{"compound": "Y2Sc2AlInN6", "space_group": "Cm", "method": "DFT-LDA", "theoretical band gap Eg [eV]": 0.8}
{"compound": "boron phosphide", "space_group": "P63/mmc", "system": "atomically thin sheet, N = 2 layers", "experiment": "bulk BP (F-43m): band gap = 2.0 eV (300 K)", "method": "vdW-DF-cx", "theoretical band gap Eg [eV]": 0.4}
{"compound": "wurtzite SiGe", "space_group": "P63mc", "experiment": "Si0.5Ge0.5 (alloy, amorphous): optical gap = 1.45 eV (film, hydrogenated a-Si,Ge:H, about 50 at.% Ge, glow discharge, Tauc plot)", "method": "HSE06@PBE", "theoretical band gap Eg [eV]": 1.0}
{"compound": "ZrSiC2(010) surface", "space_group": "Pmc21", "system": "slab thickness = 12.5 Å", "method": "DFT (PBE)", "theoretical band gap Eg [eV]": 0.0}
{"compound": "Y2HfSiO7", "space_group": "Cm", "system": "(010) surface, 9.2 Å film", "method": "DFT (PBEsol)", "theoretical band gap Eg [eV]": 3.9}
{"compound": "Cd2HgTe3", "space_group": "Pm", "method": "DFT (PBEsol)", "remark": "doubtful: the gap is so narrow that the bands may be crossed or inverted", "theoretical band gap Eg [eV]": 0.1}
{"compound": "MgZnO2", "space_group": "R-3m", "system": "(10-10) surface, 4.3 Å film", "experiment": "MgZnO2 (alloy, P63mc): band gap = 4.5 eV (film)", "method": "PBE+D3(BJ)", "theoretical band gap Eg [eV]": 0.9}
{"compound": "LiAlPI", "space_group": "R3m", "method": "DFT-LDA", "theoretical band gap Eg [eV]": 0.0}
{"compound": "NiZnSn2(10-10) surface", "space_group": "P-3m1", "system": "slab thickness = 7.2 Å", "method": "DFT (PBEsol)", "theoretical band gap Eg [eV]": 0.0}
{"compound": "In3GaSeS3", "space_group": "Pm", "method": "HSE06+D3(BJ)-ATM", "theoretical band gap Eg [eV]": 1.5}
{"compound": "layered hexagonal aluminum nitride(0001) surface", "space_group": "P63/mmc", "system": "slab thickness = 14.6 Å", "experiment": "bulk AlN (wurtzite, P63mc): band gap = 6.02 eV (298 K)", "method": "HSE06@PBE", "theoretical band gap Eg [eV]": 4.3}
{"compound": "InAlN2(11-20) surface", "space_group": "P3m1", "system": "slab thickness = 9.8 Å", "experiment": "Al0.5In0.5N (alloy, wurtzite, P63mc): optical gap = 2.56 eV (film, sputtered on sapphire, degenerate n-type 10^20-10^21 cm-3, Burstein-Moss shifted)", "method": "TPSS", "theoretical band gap Eg [eV]": 1.1}
{"compound": "Bi2Pd", "space_group": "I4/mmm", "system": "atomically thin sheet, N = 2 layers", "experiment": "bulk Bi2Pd (I4/mmm): band gap = 0 eV (a metal, no gap)", "method": "vdW-DF-cx", "theoretical band gap Eg [eV]": 0.0}
{"compound": "YSeH(11-20) surface", "space_group": "P-6m2", "system": "slab thickness = 5.7 Å", "method": "HSE06@PBE", "theoretical band gap Eg [eV]": 2.0}
{"compound": "NbS2Cl2", "space_group": "C2/m", "experiment": "band gap = 1.89 eV (single crystal, 298 K, indirect, optical absorption)", "method": "HSE06@PBE", "theoretical band gap Eg [eV]": 2.2}
{"compound": "Hf3Se2S4", "system": "atomically thin sheet", "method": "DFT (PBE)", "theoretical band gap Eg [eV]": 0.9}